CuMnO2 (P-1, #2), +2.4% (100) biaxial strain | GGA-PBEsol | cell volume per atom: 11.4 Å^3/atom; vs expt.: unstrained CuMnO2 (C2/m): volume = 11.38 Å³/atom (diffraction)
LiNiMo2O8 (C2/c, #15) | PBE+U | magnetization M: 0.25 μB/atom
corundum-type titanium(III) oxide | GFN1-xTB (tight binding) | average DOS within approximately ±0.2 eV of the Fermi level: 1.808 states/eV per atom
potassium tantalate (Pm-3m, #221) | GGA-PBEsol | E_f: -2.76 eV/atom; vs expt.: formation enthalpy = -1408 kJ/mol (perovskite, powder, calorimetry)
Co2Au (P6_3/mmc, #194), at 6 GPa | SCAN | calculated E_gap: 0.00 eV
NaNiV2O7 (P2/c, #13) | PBE+U | calculated gap between occupied and unoccupied bands at the sampled k-points (may overestimate the band gap, reported as 0 below 0.1 eV): 0.16 eV
nickel (I4/mmm, #139), at 2 GPa | LDA | unit-cell parameter a: 2.857 Å | c-axis length: 2.464 Å | density: 9.695 g/cm3 | average nearest-neighbour interatomic distance: 2.366 Å | minimum first-shell coordination distance d_min of Ni: 2.366 Å | longest Ni–neighbour distance in the first coordination sphere: 2.464 Å; vs expt.: Ni (α) at ambient pressure: density = 8.9 g/cm³ (293 K)
Ru2PtNi (P2/m, #10), at 12 GPa | optB88-vdW | calculated E_gap: 0.00 eV
ordered CdAl1.5Ga0.5S4 (C2, #5), +3% (010) biaxial strain | r²SCAN | unit-cell parameter a: 8.154 Å | cell length b: 9.750 Å | c-axis length: 8.154 Å | density: 3.238 g/cm3 | average nearest-neighbour interatomic distance: 2.304 Å | minimum first-shell coordination distance d_min of Cd: 2.576 Å
germanium disulfide (P4_2/nmc, #137) | LDA (remark: doubtful: it includes the strain energy of another functional's geometry) | total-energy difference E − E_I-42d: 21.79 meV atom⁻¹
wurtzite zinc telluride | PET-OMat-S+D3(BJ) (machine-learned potential) | lowest q = 0 optical phonon frequency ν_opt (minus sign if imaginary): 31.75 1/cm
inverse Heusler Mn2CoSi | PET-OMat-S (machine-learned potential) | VRH shear modulus G: 115.0 GPa | VRH Young's modulus: 291.9 GPa | elastic modulus C11: 314.6 GPa | elastic modulus C12: 159.4 GPa | elastic modulus C44: 149.7 GPa | Voigt-Reuss-Hill Poisson ratio ν_VRH: 0.270
Sr4As2O (I4/mmm, #139), +3% uniaxial deformation along [110], cell otherwise fixed | PET-OMAD-S (machine-learned potential) | E_strained − E_unstrained: 6.762 meV atom⁻¹ | uniaxial stress σ (positive in tension): 2.616 GPa
half-Heusler yttrium palladium bismuthide | GGA-PBE | K0: 79 GPa
GeSiO4 (Imm2), at 5 GPa | GLLB-SC (remark: doubtful) | mh* (harmonic average over directions): 2.326 m0
3R-tungsten disulfide | LDA | cell volume per atom: 17.1 Å^3/atom; vs expt.: volume = 17.74 Å³/atom (diffraction)
indium monotelluride, 2D slab | HSE06@PBE | calculated Eg (direct): 2.337 eV
rhombohedral perovskite BiAlO3 | PBE0@PBE | calculated Eg (direct): 4.997 eV
K2La2Ti3O10 (I4/mmm) | GGA-PBE | E_f: -3.05 eV/atom
wurtzite indium arsenide (P6_3mc, #186), -1% (0001) biaxial strain | SevenNet-0 (machine-learned potential) | lowest q = 0 optical phonon frequency ν_opt (minus sign if imaginary): 42.54 1/cm
carbon dioxide (P3_121, #152) | GGA-PBE (remark: doubtful) | calculated E_gap: 6.13 eV
ordered HfSn0.5Ge0.5O4 (Cmm2, #35) | GGA-PBEsol | K0: 217 GPa
rock-salt ScN (Fm-3m), +1.5% biaxial strain in the (001) plane | TPSS | calculated E_gap: 0.00 eV; vs expt.: unstrained ScN (Fm-3m): band gap = 0.9 eV
ZrNi4Zn (F-43m) | vdW-DF-cx | cell volume per atom: 12.5 Å^3/atom